PBEsol predicts that a two-dimensional crystal of Sb2Se2Te (biaxial strain ε_∥ = +3%) (remark: doubtful) has a CBM depth below vacuum of 5.3 eV.
PET-MAD-S 1.6 (machine-learned potential) predicts that Ta4AlTe4Se4 [F-43m, no. 216] has a minimum optical phonon frequency ω_min at the Γ point (imaginary modes negative) of 45.83 1/cm.
HSE06@PBE gives marcasite-type ruthenium diphosphide a theoretical E_g of 1.1 eV. Experiment gives it an optical gap of 0.8 eV (single crystal, 298 K, contains 0.85 wt% Sn from flux, optical absorption edge).
LAK predicts that MnZn4Se5 [R3m] has a net magnetic moment μ of 0.5 μB/atom.
LDA gives SiC3O8 [C2] a CBM effective mass of 1.67 m₀.
PBE+D3(BJ) predicts that chalcopyrite cadmium silicon arsenide (+1.5% isotropic strain within the (001) plane) has a minimum optical phonon frequency ω_min at the Γ point (imaginary modes negative) of 41.28 1/cm.
rVV10 predicts that a two-dimensional crystal of ZrSeTe has an average DOS within approximately ±0.2 eV of the Fermi level of 0.238 states/eV per atom.
r2SCAN gives inverse spinel cadmium stannate [Imma, no. 74] a volume of 14 Å3/atom. When Cd2SnO4 (Pbam) is measured, the volume is 12.51 Å³/atom (diffraction).
PET-OMAD-S (machine-learned potential) gives double perovskite Cs2NaScCl6 [Fm-3m] a volume of 28 Å3/atom.
MACE-MPA-0 (machine-learned potential) predicts that delta-AuSn [P63/mmc] (at 2 GPa) has a volume of 23 Å3/atom. Experimentally, AuSn (P63/mmc) at ambient pressure has a volume of 22.35 Å³/atom (diffraction).
PBE gives Ti4C3N [Pm-3m] (remark: doubtful: it includes the strain energy of another functional's geometry) an enthalpy of formation of -1.1 eV/atom.
GFN1-xTB (tight binding) predicts that B3NP2 [Imm2, no. 44] (+1% isotropic strain within the (100) plane) has a hole conductivity effective mass (directional harmonic mean) of 0.323 m₀, a strain energy E_s of 3.256 meV per atom and an avg. in-plane stress (+ = tension) of 5.261 GPa.
PBE predicts that a sheet of GeSe has an average in-plane Young's modulus of the sheet of 31.47 N/m.
PBE predicts that Heusler FeCo2In [Fm-3m] has a volume of 13 Å3/atom. Experiment gives it a volume of 11.67 Å³/atom (diffraction).
PET-OMat-S (machine-learned potential) gives cubic cadmium selenide [F-43m, no. 216] (+1.5% isotropic strain within the (111) plane) a strain energy E_s of 3.359 meV per atom and an avg. in-plane stress (+ = tension) of 1.174 GPa.
r2SCAN gives thallium lead iodide [Pm-3m, no. 221] a theoretical minimum vertical band gap of 1.682 eV. In experiments on TlPbI3 (Cmcm), the band gap is 2.3 eV.